Compound, Symmetry, Theory, Remark, Bulk modulus [GPa], experimental value
Mg2AuAg, P4/mmm, DFT-PBEsol, -, 83, -
AgYTe2, R3m, PET-OMat-S (machine-learned potential), -, 12, -
LiCaAs, P-6m2, DFT-PBEsol, -, 45, -
Mg2CdZnSe4, Cm, MACE-MPA-0 (machine-learned potential), -, 46, -
La4Hf3ZrGe4, C2/m, MACE-MPA-0 (machine-learned potential), -, 56, -
La2InSn, P4/mmm, hybrid DFT (HSE06), -, 43, -
Ag2ScF5, Immm, PET-MAD-S 1.6 (machine-learned potential), doubtful: the cell is unstable against strain in DFT, 55, -
Sc3AgIn2, P4/mmm, PET-OMat-S (machine-learned potential), -, 69, -
Na2CdZn3AlGaSe8, P1, MACE-MPA-0 (machine-learned potential), -, 41, -
Ag2RuBr6, R-3, rVV10, -, 26, -
ZrAgGa, C2/m, SevenNet-0 (machine-learned potential), -, 109, -
hexagonal Li3P, P63/mmc, DFT-PBEsol, -, 42, "bulk modulus = 30 GPa (hexagonal Na3As-type, powder, 300 K, XRD pressure-volume data)"